Task: estimate the SevenNet-l3i5 (machine-learned potential) result for DyFeCo4 (space group #187) ((0001) in-plane biaxial strain of -1%).
Answer: atomic volume 14 Å³ per atom

In experiments on unstrained TaNO (C2/m), the volume is 13.51 Å³/atom (diffraction).
Task: estimate the MACE-MPA-0 (machine-learned potential) result for TaNO (space group #12) (+1.6% uniaxial deformation along [001]).
Answer: atomic volume 14 Å³ per atom

Q: What does PBE+U give for VOF (space group #4)?
A: The atomic volume is 12 Å³ per atom.

Q: What does DFT-PBEsol give for LiSbOS (space group #160)?
A: The atomic volume is 16 Å³ per atom.

Q: What does BLYP give for Li2AgCl3 (space group #12)?
A: The atomic volume is 20 Å³ per atom.

Q: What does DFT-PBE give for Os2InZn4Ga (space group #166)?
A: The atomic volume is 15 Å³ per atom.

When Ca2CuO3 (Immm) is measured, the volume is 12.56 Å³/atom (diffraction).
Task: estimate the DFT-PBE result for Ca2CuO3 (space group Immm).
Answer: atomic volume 13 Å³ per atom

Q: What does PET-OMAD-S (machine-learned potential) give for Y2Hf2O5Se2 (space group I4/mmm) (at 4 GPa)?
A: The atomic volume is 16 Å³ per atom.

Task: estimate the DFT-PBE result for Ta6CN2 (space group #149) ((10-10) in-plane biaxial strain of -0.8%).
Answer: atomic volume 13 Å³ per atom

Q: What does MACE-MPA-0 (machine-learned potential) give for MnSnNSb (space group P3m1)?
A: The atomic volume is 21 Å³ per atom.

Task: estimate the DFT (LDA) result for Ru2Co (space group #15).
Answer: atomic volume 12 Å³ per atom

Q: What does DFT-PBEsol give for Ta3VC4 (space group #11) ((001) in-plane biaxial strain of -2%)?
A: The atomic volume is 10 Å³ per atom.